rhombohedral magnesium cadmium indium oxide (MgCdIn4O8) in R3m, neutral V_In center (4-fold site), 28-atom cell, μ_i = μ_i(pure element)
functional: DFT-PBEsol
formation energy E_f: 7.72 eV

hexagonal RbAlPH in P63mc, (11-20) face, 5.9 Å thick layer
functional: PET-OMat-S (machine-learned potential)
surface energy σ: 0.45 J/m^2

orthorhombic GaAlBAs3 in Imm2, (100) face, 11.3 Å thick layer
functional: SCAN
ionisation energy: 4.83 eV

monoclinic La5P4Sb in C2/m
functional: DFT-r2SCAN
near-Fermi-level density of states (DOS, window half-width ≈ 0.4 eV): 0.121 states/eV per atom

tetragonal double perovskite Ba2YTaO6, (100) face, 8.9 Å thick layer
functional: DFT-HSE06
theoretical energy band gap: 4.80 eV
observed: bulk Ba2YTaO6 (Fm-3m): band gap 4.6 eV (powder, diffuse reflectance)

tetragonal Zn2SiGeP4 in I-4
functional: DFT-PBEsol
remark: doubtful
average high-frequency dielectric constant: 11.54
directionally averaged long-wavelength refractive index: 3.398

monoclinic Ba4GeTeI2 in P2/m, neutral V_Ba center (next to 2 Ge, 3 I and 1 Te), 32-atom cell, μ_i = μ_i(pure element)
functional: DFT-PBEsol
remark: doubtful
formation energy E_f: 2.90 eV

AlB6N7 in C2, neutral H interstitial, 56-atom cell
functional: HISS
theoretical maximum bandgap in the neighbourhood of the Fermi energy: 3.299 eV
theoretical ε(lowest unoccupied) − ε(highest occupied): 2.449 eV
M_tot per cell: 1 μ_B
maximum atom-resolved spin moment: 0.182 μ_B

triclinic Hf3CN2 in P-1, neutral N_C center, 24-atom supercell
functional: DFT-PBEsol
near-Fermi-level density of states (DOS, window half-width ≈ 0.4 eV): 0.266 states/eV per atom

tetragonal Co-Sn compound CoSn2 in I4/mcm, Nb_Sn center, sublattice concentration 1/16
functional: r²SCAN+SOC
substitutional energy: -0.03 eV

TiSi2C3 in P3m1, Hf substituting for Ti, 1 in 9
functional: DFT-HSE06
remark: doubtful: it includes the strain energy of another functional's geometry
substitutional energy: 0.63 eV

hexagonal Zr4InC2S in P-6m2, (11-20) face, 5.0 Å thick layer
functional: WC
workfunction: 3.15 eV

orthorhombic La2OS2 in Cmc21, (010) face, 22.9 Å thick layer
functional: DFT-HSE06
theoretical direct gap E_g,dir: 2.999 eV

tetragonal Cr-Ni compound CrNi4 in I4/m, (110) face, 3.9 Å thick layer
functional: optB88-vdW
workfunction: 4.29 eV

cubic barium tantalum niobium oxide (Ba2TaNbO6) in Fm-3m
functional: mBEEF
near-Fermi-level density of states (DOS, window half-width ≈ 0.4 eV): 0.271 states/eV per atom

tetragonal Ba-Sc-Au compound BaScAu in P4/nmm, (100) face, 12.0 Å thick layer
functional: DFT-HSE06
theoretical energy band gap: 0.00 eV